Within r²SCAN, CaLaMgTaO₆ (R3) is found to have a theoretical E_g^dir of 4.83 eV. Ge2SeS (P21/m) was studied in HSE06, where its theoretical E_g^dir equals 1.30 eV and its theoretical SOC-corrected band gap equals 0.81 eV. When Ge2SeS (alloy, Pnma) is measured, the smallest direct gap is 1.38 eV (polarised absorption and photoreflectance) and the band gap is 1.28 eV (optical absorption). Within r2SCAN+rVV10, 2H-VSe₂ is found to have a theoretical E_g^dir of 0.66 eV. Within r2SCAN+U, CeCuCl₆ (cerium copper chloride) (P2/c) is found to have a theoretical E_g^dir of 0.67 eV. Within r2SCAN+rVV10, CuZrSbO5 (P21/c) is found to have a theoretical E_g^dir of 0.33 eV. Zn2Os2O7 (I4122) was studied in HSE06, where its theoretical E_g^dir equals 1.51 eV. RuSi3 (P1) was studied in r²SCAN, where its theoretical E_g^dir equals 0.25 eV. Cs₄TiF₁₀ (cesium titanium fluoride) (C2) was studied in HSE06, where its theoretical E_g^dir equals 3.52 eV. Within r2SCAN+U, CoGaNbO₆ (cobalt gallium niobium oxide) (Pna2₁) is found to have a theoretical E_g^dir of 1.12 eV. Within r2SCAN+rVV10, GeSbAsSe₅ (P2₁) is found to have a theoretical E_g^dir of 0.70 eV. Within HSE06, Fr₅BiH₂ (francium bismuth hydride) (Cmmm) is found to have a theoretical E_g^dir of 0.65 eV. Within r2SCAN+rVV10, Bi₃O₄ (bismuth oxide) (P1̄) is found to have a theoretical E_g^dir of 1.33 eV. Within r²SCAN, Cu₂Al₂O₅ (copper aluminum oxide) (P2/c) is found to have a theoretical E_g^dir of 0.97 eV. Within HSE06, NaTlBr2F2 (R-3m) is found to have a theoretical E_g^dir of 2.10 eV and a theoretical SOC-corrected band gap of 1.91 eV. Within HSE06, Be₅CN₂ (R3̄m) is found to have a theoretical E_g^dir of 3.03 eV. Within HSE06, SeO₂ (Cmce) is found to have a theoretical E_g^dir of 5.27 eV. Li₈AsCl₅ (P6̄m2) was studied in HSE06, where its theoretical E_g^dir equals 2.59 eV and its theoretical SOC-corrected band gap equals 2.50 eV. Within r2SCAN+U, K₂Mn₇Fe₄O₂₀(OH)₂ (C2/m) is found to have a theoretical E_g^dir of 1.08 eV. inverse perovskite Sr₃SbN was studied in r²SCAN, where its theoretical E_g^dir equals 0.57 eV. When it is measured, the optical gap is 1.15 eV (at an unstated temperature, by diffuse reflectance, on a powder). Within r2SCAN+U, SrMnO₂(SO₄) (P1̄) is found to have a theoretical E_g^dir of 1.16 eV. Zn₃(AsO₄)₂ (Cmce) was studied in r2SCAN+rVV10, where its theoretical E_g^dir equals 2.71 eV. AgZn₂InSe₄ (silver zinc indium selenide) (P3̄m1) was studied in HSEsol, where its theoretical E_g^dir equals 0.30 eV, its crystal density equals 5.99 g/cm^3 and its formation energy ΔE_cp relative to the most competing phases equals 53 meV/atom. MgSc₂S₄ (magnesium scandium sulfide) (C2/m) was studied in HSE06, where its theoretical E_g^dir equals 2.73 eV. In the lab, MgSc2S4 (Fd-3m) shows a band gap of 3.0 eV (powder, 300 K, optical). BaTh₂O₂N₂ (R3̄m) was studied in HSE06, where its theoretical E_g^dir equals 2.14 eV.